r²SCAN predicts that the 197Au Mössbauer resonance in Sr2Pd6AuSb (space group C2/m) has an Au quadrupole splitting of -4.01 mm/s, an electric field gradient V_zz at Au of -37.5 ×10²¹ V/m² and an EFG asymmetry parameter η at the Au site of 0.23. r2SCAN+rVV10 gives amorphous Sb11Se89 an average CN of 2.109 and a formation energy per atom of 0.016 eV per atom. When Li2IrO3 (C2/m) is measured, a = 5.17, b = 8.937, c = 5.123 Å (powder XRD, on the paper's own axes). r²SCAN gives alpha-Li2IrO3 (space group C2/m) a unit-cell edge length a of 5.051 Å. r²SCAN gives TiWMn2 (space group Fm-3m) an E_hull of 26 meV atom⁻¹. r²SCAN gives SrCaZn (space group I4mm) a magnetization M of 0.0 μB per atom. r2SCAN+rVV10 predicts that Pt(NO3)2 (space group P21/c) (at 300 K) has a κ_lat of 4.1 W/(m K), a lattice thermal conductivity without isotope scattering of 4.1 W/(m K), a lattice thermal conductivity at a grain size of 100 nm of 3.0 W/(m K), a lattice thermal diffusivity α_L of 2.0 mm²/s and an anharmonic linewidth/frequency (heat-capacity-weighted, %) of 1.5. r²SCAN gives the 193Ir Mössbauer spectrum of CeThIr2P2 (space group P-3m1) an Ir quadrupole splitting of 6.65 mm/s, an electric field gradient V_zz at Ir of 43.1 ×10²¹ V/m² and an EFG asymmetry parameter η at the Ir site of 0.03. r²SCAN predicts that SrIrSn2Ge (space group I4mm) has a magnitude of e²qQ/h at the Ir site of 40.1 MHz and a frequency of the uppermost Ir NQR line of 20.0 MHz. r²SCAN gives Y2TaPt3Si4 (space group P-4m2) an electric field gradient V_zz at Ta of -2.28 ×10²¹ V/m², a magnitude of e²qQ/h at the Ta site of 175 MHz and a frequency of the uppermost Ta NQR line of 37.5 MHz. r2SCAN with HSE06 band edges gives the Gd_Ag defect in AgAuO2 (space group P2_1/c) (chemical potential limit: equilibrium with host decomposition phases) (remark: further charges may be stable) a defect formation energy of the +2 charge state for E_F at the valence band edge of 0.93 eV. r2SCAN+SOC predicts that BiScTe3 (space group R3m) (remark: The undoped crystal's own electrons and holes change the coefficient by 10 μV/K or more up to 10¹⁹ per cm³ at 300 K, up to 10¹⁹ at 600 K and up to 10²⁰ at 900 K, and the second set's often at heavier doping and lower temperature too. Those values hang on the gap, and on giving electrons and holes the same relaxation time. r2SCAN usually makes a gap too narrow. HSE06 gives these bands a gap of 0.02 eV) has a thermoelectric power of the undoped crystal at 900 K with density-of-states scattering of 8 μV K⁻¹. r2SCAN with HSE06 band edges predicts that the Si_N defect in sinoite (disilicon dinitride oxide) (remark: further charges may be stable) has a trap level E_t − E_v (3+/2+) of 1.11 eV, a trap depth E_c − E_t (3+/2+) of 5.50 eV, a trap level E_t − E_v (2+/+) of 1.13 eV and a trap depth E_c − E_t (2+/+) of 5.48 eV. r2SCAN+U shifted to the HSE06 gap gives TiWO4 (space group Cmmm) an optical absorption coefficient for vertical transitions at a wavelength of 589 nm of 6.7 per μm. r2SCAN+rVV10 with HSE06 band edges predicts that the tetragonal Bi2O2Te (101)/zircon-type ZrSiO4 (100) interface has a conduction band step from ZrSiO4 to Bi2O2Te of -2.92 eV. r²SCAN gives Sc3AuZn2 (space group P-3m1) a frequency of the uppermost Zn NQR line of 0.036 MHz. r²SCAN predicts that Ba5IrIn (space group C2/c) has an electric field gradient V_zz at Ir of -9.75 ×10²¹ V/m², an EFG asymmetry parameter η at the Ir site of 0.53, a magnitude of e²qQ/h at the Ir site of 192 MHz, a frequency of the uppermost Ir NQR line of 101 MHz, an electric field gradient V_zz at In of 3.45 ×10²¹ V/m² and an EFG asymmetry parameter η at the In site of 0.66. DD-RSH-CAM gives the F_O defect in tetragonal rutile stannic oxide (remark: further charges may be stable) a trap level E_t − E_v (+/0) of 4.12 eV. r2SCAN+SOC predicts that Ti2FeNiRh2Al2 (space group P-4m2) has a MAE per unit volume of 0.054 MJ/m³ and a magnetic anisotropy energy (MAE) of 0.036 meV per magnetic atom. r²SCAN predicts that the V_Al^× defect in Co2TaAl (space group Fm-3m) (Al-rich regime) (remark: ends as Co on Al's site beside a vacancy of Co) has a formation energy of 3.6 eV. r²SCAN predicts that CaIr3Si2 (space group P6/mmm) has a magnitude of e²qQ/h at the Ir site of 276 MHz and a frequency of the uppermost Ir NQR line of 139 MHz. r2SCAN+rVV10 gives In2GeSe (space group I-42d) an rms thermal displacement of In atoms parallel to c at 298 K of 0.125 Å, a root mean square atomic displacement (In, ⊥ c, 298 K) of 0.125 Å, an rms thermal displacement of Ge atoms parallel to c at 298 K of 0.117 Å, a root mean square atomic displacement (Ge, ⊥ c, 298 K) of 0.120 Å, an rms thermal displacement of Se atoms parallel to c at 298 K of 0.111 Å and a root mean square atomic displacement (Se, ⊥ c, 298 K) of 0.110 Å. r2SCAN+rVV10 predicts that tin antimonide (space group Cmcm) has a daylight transmittance of a 10 nm film of 12 %. r2SCAN+SOC predicts that CoNi4Zn3 (space group P4/mmm) has a MAE per unit volume of -0.039 MJ/m³ and a magnetic anisotropy energy (MAE) of -0.0073 meV per magnetic atom. HSE06+SOC gives hole carriers in LaAlTeO6 (space group P-31c) a thermopower S with 1e+18 carriers/cm³ at 600 K of 828 μV K⁻¹, a thermopower S with 1e+19 carriers/cm³ at 600 K of 630 μV K⁻¹, a thermopower S with 1e+20 carriers/cm³ at 600 K of 432 μV K⁻¹ and a thermopower S with 1e+21 carriers/cm³ at 600 K of 235 μV K⁻¹. r²SCAN gives the 197Au Mössbauer resonance in Ti2FeAu (space group P4/mmm) an Au quadrupole splitting of -1.67 mm/s, an electric field gradient V_zz at Au of -15.7 ×10²¹ V/m² and an EFG asymmetry parameter η at the Au site of 0.00. r2SCAN with HSE06 band edges predicts that the S_O defect in rock-salt barium monoxide (space group Fm-3m) (at the chemical potential limit most favorable to the defect) has a defect formation energy of the +2 charge state for E_F at the valence band edge of 0.36 eV and a defect formation energy of the 0 charge state for E_F at the valence band edge of 1.24 eV. r²SCAN gives the (Ga_Zr + Ga_Zr) complex in m-zirconium dioxide a metastable trap level E_t − E_v (0/-) of 1.10 eV and a metastable trap level E_t − E_v (-/2-) of 0.44 eV. r2SCAN+SOC gives Zr2Fe2Co15 (space group R-3m) a Zr orbital magnetic moment (spin quantization axis along c) of -0.035 μ_B, a Fe orbital magnetic moment (spin quantization axis along c) of 0.060 μ_B and an orbital moment μ_L of Fe for spins parallel to the a axis of 0.061 μ_B. r²SCAN predicts that La2IrCu (space group P4/mmm) has a magnitude of e²qQ/h at the Ir site of 43.4 MHz and a frequency of the uppermost Ir NQR line of 21.7 MHz. r²SCAN predicts that Zr3Co2Zn9 (space group Immm) has an average spin moment per Co atom including induced moments of 1.07 μ_B. r²SCAN predicts that Sc2TiIr5B2 (space group P4/mbm) has an electric field gradient V_zz at B of -0.25 ×10²¹ V/m², an EFG asymmetry parameter η at the B site of 0.18, a magnitude of e²qQ/h at the B site of 0.247 MHz and a frequency of the uppermost B NQR line of 0.124 MHz. r2SCAN+rVV10 with HSE06 band edges predicts that the orthorhombic FeSe2 (001)/tetragonal Zr3GeO8 (101) interface has a valence band step from Zr3GeO8 to FeSe2 of 2.24 eV and a conduction band step from Zr3GeO8 to FeSe2 of -1.92 eV.